BEEF-vdW predicts that a (010) film of IrCo (about 8 Å thick ({0001} on the underlying hexagonal axes)) has a mean density of states in a window of roughly ±0.2 eV centred on E_F of 1.386 states/eV per atom, a spin polarization around the Fermi energy of -11.15 % and a maximum spin magnetic moment on a single atom of 1.543 μB. DFT (PBEsol) predicts that Bi2MoO6 (space group Aea2) has an average volume per atom of 13.8 A^3/atom. As measured, Bi2MoO6 (Pca21) has a volume of 13.64 Å³/atom (diffraction). DFT (PBEsol) gives Sn₂Si₃Ge (space group No. 4) an average volume per atom of 21.9 A^3/atom. HSE06 hybrid DFT predicts that intermetallic CaAuInGa (100) (space group No. 12) (5.2 Å thick film) has a mean density of states in a window of roughly ±0.2 eV centred on E_F of 0.445 states/eV per atom. LDA+U predicts that the (001) facet of iron niobium oxide FeNb₂O₆ (space group No. 12) (6.0 Å thick film) has a VBM depth below vacuum of 4.56 eV. r2SCAN meta-GGA predicts that Cu2CdHg3Ga2Se8 (space group C2) has a heat of formation of -0.46 eV/atom. DFT-LDA predicts that the (100) facet of lanthanum vanadium oxide LaVO₄ (space group No. 125) (11.5 Å thick film) has a theoretical min. direct gap of 2.825 eV. MS-PBEl gives intermetallic Ca₂Pd₃ (101) (space group No. 127) (10.7 Å thick film) (remark: doubtful: it includes the strain energy of another functional's geometry) a surface energy of 0.89 J m-2. HSE06 hybrid DFT gives Cu3Au-type Ni₃Mn (311) (6.3 Å thick film) a work function φ of 4.12 eV. DFT-LDA predicts that Pd12AgSn3 (space group P4/mmm) has a mean density of states in a window of roughly ±0.4 eV centred on E_F of 0.723 states/eV per atom. HISS predicts that Ta5Nb2MoC8 (space group Pm) has a theoretical band gap of 0.00 eV. r2SCAN meta-GGA gives Au₂GeSb (space group No. 166) an a-axis length of 3.961 Å and a unit cell dimension c of 18.65 Å.